We ran HISS on MoO2 (Fm-3m) and found that its volume is 9.7 Å³ per atom. In the lab, MoO2 (P21/c) shows a volume of 10.83 Å³/atom (diffraction).
We ran r2SCAN+D3(BJ) on HgGaAlTe<sub>3</sub>Se (P1) (remark: doubtful: it includes the strain energy of another functional's geometry) and found that its formation energy is -0.47 eV per atom.
We ran r2SCAN on Cd6SeS3Te2 (C2) (+2.4% shear strain between [100] and [010]) (remark: without LO-TO splitting) and found that its highest zone-center phonon is 266 cm⁻¹.
We ran r2SCAN on B2Al2NAs2P (P1) and found that its computed band gap is 0.46 eV.
We ran GFN1-xTB (tight binding) on GaAl<sub>2</sub>BP<sub>4</sub> (P3m1) (+0.5% equibiaxial strain in (0001)) and found that its volume is 19.5 Å³ per atom.
When Cu<sub>2</sub>HgSiSeS<sub>2</sub>Te (Cm) (-1% uniaxial strain parallel to [100]) is calculated with TPSSh, the computed band gap is 1.00 eV.
We ran PBEsol+DMFT on YTiIr<sub>2</sub>Al (I-4m2) and found that its largest lasting moment of a d shell in the paramagnet is 0.115 μB, its largest instantaneous moment of a d shell is 1.566 μB and its mass enhancement of the quasiparticles is 1.045.
We ran HSEsol+SOC on Ba<sub>2</sub>AuCu (Amm2) and found that its density of states within about 0.2 eV of the Fermi level is 0.626 states/eV per atom and its mean Fermi velocity is 4.461 10⁵ m/s.
We ran PET-OMat-S (machine-learned potential) on V4PdZn (P4/mmm) (on the lattice of V4NiZn) (remark: without LO-TO splitting) and found that its highest zone-center phonon is 321 cm⁻¹.
We ran PBEsol on KRbBi2S4 (C2) and found that its transverse speed of sound in a polycrystal is 1.487 km/s and its elastic Debye temperature is 157.4 K.
When K<sub>3</sub>LaY<sub>2</sub>Te<sub>6</sub> (C2/m) is calculated with PBEsol, the shear modulus (Hill average) is 17.11 GPa, the Young's modulus (Hill average) is 42.85 GPa, the highest zone-centre vibration of the computed cell is 170.4 cm⁻¹, the energy of mixing from KLaTe2 and KYTe2 in the R-3m structure is 3.743 meV/atom, the Poisson's ratio (Hill average) is 0.253 and the longitudinal speed of sound in a polycrystal is 3.322 km/s.
We ran DD-r2SCANH on Sr4CaCdO6 (C2/m) and found that its computed band gap is 5.46 eV.
We ran LDA on Hf2Zr2VMoNi2 (I4mm) and found that its magnetic moment is 0.00 μB per atom.
When beryllium telluride (F-43m) (+4.5% [110]/[001] shear strain) is calculated with r2SCAN+D3(BJ)-ATM, the mean electronic relative permittivity is 6.897 and the long-wavelength refractive index (mean over directions) is 2.626. In the lab, unstrained BeTe (F-43m) shows a refractive index of 2.65 (at 589 nm). In the lab, unstrained BeTe (zinc blende, F-43m) shows an electronic permittivity of 7 (298 K, infrared reflection).
We ran LDA on In<sub>5</sub>GaP<sub>6</sub> (P31m) and found that its electron effective mass is 0.05 electron masses.
We ran SCAN+rVV10 on LaInAlSn (Pmmm) and found that its computed band gap is 0.00 eV.
When Ti<sub>3</sub>Ru<sub>2</sub>PtFe<sub>3</sub>Al<sub>3</sub> (Imm2) is calculated with PBEsol+DMFT, the largest lasting moment of a d shell in the paramagnet is 0.314 μB, the largest instantaneous moment of a d shell is 1.701 μB and the mass enhancement of the quasiparticles is 1.365.
We ran PET-OMat-S (machine-learned potential) on La<sub>4</sub>Co<sub>3</sub>IrGe<sub>4</sub> (I-42m) and found that its volume is 21.3 Å³ per atom.
When KSrCO<sub>3</sub>F (P-6m2) is calculated with PBEsol (remark: doubtful), the hole mass (harmonic mean over directions) is 1.795 m_e.
When tetragonal MgGa2PbN4 (#121) is calculated with WC, the formation energy is -0.21 eV per atom.
We ran r2SCAN on Ag2Zn2In2TeSe5 (P1) and found that its highest zone-centre vibration of the computed cell is 228.0 cm⁻¹ and its energy of mixing from AgZnInTe3 and AgZnInSe3 in the Cm structure is 5.795 meV/atom.
When Cu<sub>3</sub>TaS<sub>3</sub>Te (R3m) (+2.25% [0001]/[1-100] shear strain) is calculated with HSE06, the mean distance to the nearest neighbour is 2.358 Å, the shortest distance from Cu to its first shell of neighbours is 2.343 Å and the longest distance from Cu to its first shell of neighbours is 2.880 Å.
When NaSr2O6I (R-3) is calculated with LDA, the electron effective mass is 0.62 electron masses.
We ran r2SCAN on SnSi<sub>3</sub>CGe<sub>3</sub> (Pmm2) and found that its lowest optical phonon at the zone centre (negative if imaginary) is 98.95 cm⁻¹.